DFT results

tetragonal scandium niobate [I4₁/a, tetragonal] was studied in DFT-r2SCAN, where its calculated E_gap equals 3.84 eV. Experiment gives ScNbO4 (monoclinic wolframite-type, P2/c) a band gap of 4.8 eV (powder, UV-vis diffuse reflectance).
RbK2CeI6 [R3] was studied in DFT-HSE06, where its calculated E_gap equals 4.43 eV.
Fe2Pd3Cu [P4/mmm] was studied in DFT-r2SCAN, where its calculated E_gap equals 0.00 eV.
orthorhombic YCu₄Ge₂ [Cmmm, orthorhombic] was studied in DFT-r2SCAN, where its calculated E_gap equals 0.00 eV.
Within DFT-HSE06, trigonal RbCoZnH₆ [P312, trigonal] is found to have a calculated E_gap of 3.33 eV.
Within DFT-r2SCAN, cubic Na₆VH₈ [Fm3̄m, cubic] is found to have a calculated E_gap of 1.99 eV.
monoclinic BaAlNbO₅ [C2/c, monoclinic] was studied in DFT-HSE06, where its calculated E_gap equals 4.48 eV.
monoclinic Ba₃YSb₃ [C2/c, monoclinic] was studied in DFT-HSE06, where its calculated E_gap equals 0.74 eV.
Within DFT-HSE06, triclinic KHg₂FeCl₈ [P1̄, triclinic] is found to have a calculated E_gap of 2.85 eV.
tetragonal Th₂SbON [I4̄m2, tetragonal] was studied in DFT-HSE06, where its calculated E_gap equals 0.99 eV.
Within r2SCAN+U, monoclinic BaFeP₂O₇ [P2₁/c, monoclinic] is found to have a calculated E_gap of 3.46 eV.
Within DFT-r2SCAN, orthorhombic PbPdP₂O₇ [Pnma, orthorhombic] is found to have a calculated E_gap of 0.94 eV.